Simulation summary

Measurements on SiC (F-43m) find a smallest direct gap of 6.0 eV (3C, 298 K). According to HSE06@PBE, 3C-carborundum (F-43m) has a computed direct band gap of 5.746 eV. Experimentally, YTaO4 (C2/c) has an optical gap of 5.0 eV (single crystal, absorption edge from Tauc plots of polarized transmittance). At the HSE06 level, YTaO4 (yttrium orthotantalate) (P-4m2) shows a computed direct band gap of 4.288 eV. According to PBE, Ag2PbSnTe4 (I-4) (+1.6% biaxial strain in the (001) plane, other dimensions held) (remark: doubtful: the gap is so narrow that the bands may be crossed or inverted) has a computed direct band gap of 0.622 eV. According to PBE0@PBE, GeF2 (germanium(II) fluoride) (Pnma) has a computed direct band gap of 6.330 eV. In experiments on unstrained C (diamond, Fd-3m), the smallest direct gap is 7.12 eV (single crystal, 133 K, reflectance). At the GW (G₀W₀@PBEsol) level, 4H diamond (C) (P63/mmc) (+1.6% uniaxial strain along [0001]) shows a computed direct band gap of 6.731 eV. According to revPBE, GeSi5 (C2/m) (+1% uniaxial strain along [010]) has a computed direct band gap of 0.746 eV. In the lab, GaAl3O6 (alloy, R-3c) shows a band gap of 7.88 eV (film, XPS energy-loss onset). At the GW (G₀W₀@PBE) level, GaAl3O6 (R3) shows a computed direct band gap of 7.036 eV. At the revPBE level, YScInN3 (P3m1) shows a computed direct band gap of 2.094 eV. According to LAK, KAuC2N2 (R-3) has a computed direct band gap of 2.967 eV. According to GFN1-xTB (tight binding), SnSi4Ge5 (Cm) has a computed direct band gap of 0.697 eV. At the HSE06@PBE level, YIn2AlO6 (R3) (+1.6% uniaxial strain along [0001], other dimensions held) shows a computed direct band gap of 3.857 eV. According to r2SCAN, Sc3GaN4 (P4/mmm) has a computed direct band gap of 0.630 eV. At the LDA level, RbAu3PI (P3m1) (remark: doubtful: the gap is so narrow that the bands may be crossed or inverted) shows a computed direct band gap of 0.467 eV. According to HSE06, ScIn2BN4 (Pm) has a computed direct band gap of 1.887 eV. In experiments on InGaO3 (β-Ga2O3 type, C2/m) at ambient pressure, the band gap is 3.3 eV (approximate). According to PBEsol, InGaO3 (I4/mcm) (at 9 GPa) has a computed direct band gap of 0.524 eV. At the HSE06@PBE level, SnGeO4 (F-43m) shows a computed direct band gap of 3.674 eV. Measurements on Ga3In2N5 (alloy, P63mc) find a band gap of 2.05 eV (film, optical transmission). According to HSEsol, Ga3In2N5 (R-3m) has a computed direct band gap of 1.787 eV. When unstrained InN (wurtzite, P63mc) is measured, the band gap is 0.7 eV (298 K, approximate). According to HSE06, w-indium mononitride (+1.5% uniaxial strain along [0001]) has a computed direct band gap of 0.309 eV. According to HSE06@PBE, CsKAgSbCl6 (P4/nmm) has a computed direct band gap of 3.070 eV. According to rev-vdW-DF2, GeBiSbS4 (R3m) has a computed direct band gap of 0.241 eV. At the HSE06@PBE level, Ga6AsN5 (P31m) (+1.2% biaxial strain in the (0001) plane) shows a computed direct band gap of 1.965 eV. According to HSE06@PBE, Li3GeC2 (Imm2) (on the lattice of Li3SiC2) has a computed direct band gap of 1.710 eV. According to HSE06@PBE, H2CdO2 (P-3m1) (-1% biaxial strain in the (0001) plane) has a computed direct band gap of 3.763 eV. At the optB86b-vdW level, SnGeSeS3 (P1) shows a computed direct band gap of 1.748 eV.